Computed values

| crystal | symmetry | case | functional | remark | result | measured |
|---|---|---|---|---|---|---|
| ZnIrHfMg | F-43m, cubic | - | optPBE-vdW | without LO-TO splitting | ω_max(Γ) 269 cm^-1 | - |
| zinc-blende BP | F-43m | +4.5% shear strain between [110] and [001] | DFT-HSE06 | without LO-TO splitting | ω_max(Γ) 867 cm^-1 | unstrained BP (zinc blende, F-43m): highest zone-centre phonon 794 cm⁻¹ (300 K, Raman scattering) |
| TaTi | P21/m, monoclinic | - | DFT-HSE06 | - | computed Eg 0.00 eV | - |
| 2H-SiC | P63mc | +1.5% shear strain between [1-100] and [0001] | DFT-r2SCAN | without LO-TO splitting | ω_max(Γ) 848 cm^-1 | unstrained SiC (3-layer polytype, F-43m): highest zone-centre phonon 795 cm⁻¹ (Raman) |
| BaCuP | P-6m2 | - | DFT-PBEsol | - | E_form -0.79 eV/atom | - |
| GaAu | Pnma, orthorhombic | - | DFT-r2SCAN | - | minimum optical phonon frequency ω_min at the Γ point (imaginary modes negative) 40.16 cm^-1 | - |
| ScCN2F | Cmcm, orthorhombic | - | PET-OMAD-S (machine-learned potential) | without LO-TO splitting | ω_max(Γ) 2088 cm^-1 | - |
| Cs3SO4F | P-43m, cubic | - | DFT-r2SCAN | doubtful | hole eff. mass (directional harmonic avg.) 2.944 mₑ | - |
| MnPbBr2I2 | C2/m, monoclinic | - | r2SCAN+rVV10 | doubtful | electron effective mass 1.29 mₑ | - |
| Ta5ZrC3 | P3m1 | - | DFT-r2SCAN | - | theoretical density 13.35 g/cm³; ⟨dNN⟩ 2.204 Å; unit-cell edge length a 3.136 Å; unit-cell edge length c 15.07 Å; average of the 3 shortest interatomic distances from the Zr site 2.298 Å | - |
| Pd4CdSc | F-43m, cubic | - | DFT-r2SCAN | - | mean atomic volume 17.0 Å³/atom | - |
| zinc-blende InSb | F-43m | +3% biaxial strain in the (111) plane | TPSS | - | mean atomic volume 37.4 Å³/atom | unstrained InSb (F-43m): volume 33.85 Å³/atom (diffraction) |
| Ga2InYN4 | I-4, tetragonal | biaxial ε∥ = -3.6%, (001) plane | PET-OMat-S (machine-learned potential) | - | strain energy per atom 18.59 meV per atom; mean in-plane stress σ∥ (positive = tensile) -6.088 GPa | - |
| AlGaB2As4 | Amm2, orthorhombic | - | SevenNet-l3i5 (machine-learned potential) | - | polycrystalline shear modulus in the Voigt-Reuss-Hill approximation 35.68 GPa; isotropic Young's modulus in the Voigt–Reuss–Hill (VRH) scheme 88.89 GPa; Voigt-Reuss-Hill Poisson ratio ν_VRH 0.246; empirically estimated Vickers hardness 5.388 GPa; longitudinal wave speed cL in a polycrystal 4.673 km s⁻¹; transverse wave speed cT in a polycrystalline solid 2.714 km s⁻¹ | - |
| AuKRbAs | P21/m, monoclinic | (010) biaxial strain, ε∥ = -2.25%, ε⊥ = 0 | DFT-HSE06 | - | computed Eg^dir 1.581 eV | - |
| double perovskite ScBa2SbO6 | - | - | DFT-PBEsol | - | mean atomic volume 13.7 Å³/atom | - |
| V2Ni | Fmmm | - | DFT-PBEsol | - | near-Fermi-level density of states (DOS, window half-width ≈ 0.2 eV) 0.987 states/eV per atom; Fermi velocity averaged over the Fermi surface 3.399 10⁵ m/s | - |
| AlTiY | P4/nmm, tetragonal | - | DFT-PBEsol | - | elastic constant C33 103.0 GPa; elastic constant C44 29.03 GPa; ħω_p (directional average) 2.453 eV; Drude ħω_p (ab-plane component) 2.491 eV; Drude plasma energy ħω_p along the c axis 2.377 eV; direction-averaged resistivity scaling figure of merit (ρ0λ) 17.42 10⁻¹⁶ Ω m² | - |
| CsHS | P21/m | - | TPSS | - | mean atomic volume 32.7 Å³/atom | - |
| Sn2Ti2TeS3Se4 | P1, triclinic | - | DFT-PBEsol | - | transverse wave speed cT in a polycrystalline solid 1.446 km s⁻¹; θD from elastic constants 157.3 K | - |
| YLaIn4 | F-43m, cubic | - | WC | without LO-TO splitting | ω_max(Γ) 209 cm^-1 | - |
| HfBaAs2O8 | C2/m, monoclinic | - | r2SCAN+D3(BJ)-ATM | doubtful | electron effective mass 0.50 mₑ | - |
| SrAlGaS2Se2 | Ama2 | - | DFT-HSE06 | - | computed Eg 3.83 eV | - |
| Zn2Sc | P-62m, hexagonal | - | DFT-HSE06 | doubtful: it includes the strain energy of another functional's geometry | E_form -0.36 eV/atom | - |
| Si2C3 | C2/m, monoclinic | - | LC-ωPBE | - | computed Eg 7.25 eV | - |
| Ga2InSc2N5 | C2/m, monoclinic | - | DFT-PBEsol | without LO-TO splitting | ω_max(Γ) 645 cm^-1 | - |
| Sn2Zn2LaBa | P-3m1, trigonal | same cell size and shape as BaSrZn2Sn2 | DFT (LDA) | - | near-Fermi-level density of states (DOS, window half-width ≈ 0.2 eV) 0.514 states/eV per atom | - |
| Pb3Si4Ge7 | R3m, rhombohedral | same cell size and shape as Sn3Si4Ge7 | DFT-r2SCAN | - | ⟨dNN⟩ 2.447 Å; average of the 4 shortest interatomic distances from the Pb site 2.618 Å | - |
| TiZrP2O | C2/m, monoclinic | - | r2SCAN+D3(BJ) | - | E_form -1.71 eV/atom | - |
| HfTi5Mo2Ga4 | C2/m | - | DFT-PBEsol | - | mean atomic volume 15.7 Å³/atom | - |
| AgGaO2 | I-42d | +1.2% uniaxial strain along [110] | SevenNet-0 (machine-learned potential) | - | mean atomic volume 14.1 Å³/atom | unstrained AgGaO2 (Pna21): volume 13.59 Å³/atom (293 K, diffraction) |
| CaTaN2 | R-3m | - | DFT-r2SCAN | - | basal-plane ρλ 9.444 10⁻¹⁶ Ω m²; out-of-plane (c-axis) ρλ product 20.68 10⁻¹⁶ Ω m² | - |